Simulation summary

PET-OMAD-S+D3(BJ) (machine-learned potential) predicts that Mo4S3Te5 [Pm] (remark: without LO-TO splitting) has a highest Γ-point phonon frequency of 402 1/cm.

PET-OMAD-S (machine-learned potential) gives ScSbGa4Al2N8 [I-4m2] (remark: without LO-TO splitting) a highest Γ-point phonon frequency of 661 1/cm.

Experimentally, SiO2 (P41212) has a highest zone-centre phonon of 1196 cm⁻¹ (powder, infrared spectroscopy). PBEsol gives α-cristobalite silica (remark: without LO-TO splitting) a highest Γ-point phonon frequency of 1185 1/cm.

SevenNet-l3i5+D3(BJ) (machine-learned potential) gives Al2Ga6TeSe7 [P3m1] (remark: without LO-TO splitting) a highest Γ-point phonon frequency of 405 1/cm.